Calculated properties

YSn2 (#64) by DFT-PBEsol → calculated density 6.986 g/cm³, mean nearest-neighbour distance 3.071 Å, unit cell dimension a 6.150 Å, unit-cell parameter b 6.205 Å, c-axis lattice parameter 16.26 Å, average distance from the Sn site to the atoms in its nearest-neighbour shell 3.305 Å
ZrSi2O6 (#21), (001) biaxial strain, ε = -1.2% by DFT (LDA) → strain energy per atom 1.579 meV atom⁻¹, direction-averaged in-plane stress σ_ip (positive for tension) -1.120 GPa
Hf2SnSiO8 (#119) by HSE06@PBE → calculated minimum direct band gap 5.130 eV
AuLiI2 (#160) by DFT-PBEsol → calculated density 5.860 g/cm³, mean nearest-neighbour distance 2.752 Å, unit cell dimension a 4.577 Å, average Li-site bond length (4 nearest neighbors) 2.751 Å
HfSiO4 (P-4m2), at 20 GPa by DFT-PBE → cell volume per atom 9 Å³/atom; vs measured: HfSiO4 (I41/amd) at ambient pressure: volume 10.73 Å³/atom (diffraction)
ordered Sn0.5Ge0.5O2 (#14), (001) biaxial strain, ε = +1.6% by rigid-ion Morse (force field) → lowest ω_opt(Γ) (< 0 if imaginary) 81.64 1/cm
Pt2S3Se (P3m1), on the lattice of Sn2S3Se by optB88-vdW → calculated VBM–CBM gap 0.6 eV
SiGeO4 (I41md) by DFT-r2SCAN → ΔH_f -2.4 eV atom⁻¹
ordered W0.25Mo0.75S2 (#187), biaxially strained by +1% in the (0001) plane, cell otherwise fixed by optB88-vdW (remark: doubtful) → effective mass of electrons 0.66 m₀
galena (PbS) (Fm-3m), started as Pmmn by DFT-PBE → Voigt–Reuss–Hill shear modulus 29.21 GPa, modulus of elasticity (Hill average) 73.60 GPa, energy difference ΔE vs. the rock salt (B1) structure -0.08 meV atom⁻¹, Poisson's ratio ν_H in the Hill approximation 0.260, longitudinal sound velocity v_l (polycrystalline) 3.533 km/s, transverse elastic wave velocity in the polycrystal 2.013 km/s; vs measured: shear modulus 31.9 GPa (galena, single crystal, 298 K), Young's modulus 84 GPa (cubic, polycrystal, 293 K), Poisson's ratio 0.27 (polycrystal, PECS sintered), longitudinal speed of sound 3.649 km/s (295 K, Voigt-Reuss-Hill average of measured elastic constants), transverse speed of sound 2.049 km/s (295 K, Voigt-Reuss-Hill average of measured elastic constants)
HfS3 (#11), (001) biaxial strain, ε = +4.5% by r2SCAN+rVV10 → strain energy per atom 37.00 meV atom⁻¹, direction-averaged in-plane stress σ_ip (positive for tension) 6.106 GPa
CuPt-ordered InGaAs2 (R3m), +1% uniaxial strain along [0001] by DFT-PBEsol → cell volume per atom 26 Å³/atom
Nb2Se5 (#10), at 2 gigapascals by DFT (LDA) (remark: doubtful: it includes the strain energy of another functional's geometry) → enthalpy relative to the I4/mmm phase -321.6 meV atom⁻¹
SbBN2 (#187) by rev-vdW-DF2 → calculated density 5.487 g/cm³, mean nearest-neighbour distance 1.938 Å, unit cell dimension a 3.357 Å, c-axis lattice parameter 4.979 Å, average Sb-site bond length (3 nearest neighbors) 1.938 Å
graphite (C) (#194) by r2SCAN+rVV10 (remark: without LO-TO splitting) → highest Γ-point phonon frequency 1602 1/cm; vs measured: highest zone-centre phonon 1588 cm⁻¹ (graphite, E2u intralayer mode, IR active, infrared reflectance)
VWO5 (#107) by revPBE → ΔH_f -2.0 eV atom⁻¹